β-GaSe in P6₃/mmc was studied in CAM-B3LYP, where its calculated band gap equals 4.36 eV. Measurements on it find a band gap of 2.0 eV.
Within HSE, Zr₃Rh₂NiGa₃ in P6̄2m is found to have a calculated band gap of 0.00 eV.
Within HSE, Pb4SnSe2Te3 in R3m (-4.5% biaxial strain in the (0001) plane) is found to have a calculated band gap of 0.00 eV.
KN₃ in R3̄m was studied in HSE, where its calculated band gap equals 5.39 eV.
TiTaZrAl₅ in P4/mmm was studied in HSE, where its calculated band gap equals 0.00 eV.
Within HISS, Ge₂CSi₅ in I4̄ is found to have a calculated band gap of 1.14 eV.
Si2GeSn in P3m1 (-2% biaxial strain in the (10-10) plane) was studied in HSE, where its calculated band gap equals 0.00 eV.
Within HSE, LiGaSeS in I212121 (+1.5% biaxial strain in the (001) plane) is found to have a calculated band gap of 3.62 eV.